PBE+D3(BJ) predicts that KAgBr2 (P-3m1) has a V/N of 29 Å³ per atom.
PBEsol gives Ir2PtNiSi4 (Pm) (-2% (001) biaxial strain) a V/N of 14 Å³ per atom.
AM05 predicts that In3Al2BN6 (Cm) has a V/N of 12 Å³ per atom.
Experimentally, Au (Fm-3m) has a volume of 16.96 Å³/atom (diffraction). rSCAN predicts that body-centered cubic Au has a V/N of 18 Å³ per atom.
SCAN predicts that CuAu-ordered Ga2SbAs (-1.6% (110) biaxial strain) has a V/N of 25 Å³ per atom.
PET-OMat-S (machine-learned potential) predicts that L12 PtNi3 (Pm-3m) (at a pressure of 2 GPa) has a V/N of 12 Å³ per atom.
PET-OMat-S (machine-learned potential) predicts that TiAs (F-43m) has a V/N of 24 Å³ per atom.
In the lab, unstrained Ca3Al2N4 (C2/c) shows a volume of 13.42 Å³/atom (293 K, diffraction). PET-OMat-S (machine-learned potential) gives Ca3Al2N4 (C2/c) (+1% uniaxial strain along [001]) a V/N of 14 Å³ per atom.
Experimentally, unstrained LiF (Fm-3m) has a volume of 8.17 Å³/atom (diffraction). r2SCAN gives LiF (Fm-3m) (+0.5% uniaxial strain along [001]) a V/N of 8 Å³ per atom.
r2SCAN gives TaNbC (P-3m1) a V/N of 14 Å³ per atom.
Experimentally, RuGa (Pm-3m) has a volume of 13.64 Å³/atom (diffraction). SevenNet-l3i5 (machine-learned potential) predicts that CsCl-type RuGa has a V/N of 14 Å³ per atom.
rev-vdW-DF2 gives WMoSe2Te2 (P3m1) (+1% biaxial strain in the (0001) plane) a V/N of 23 Å³ per atom.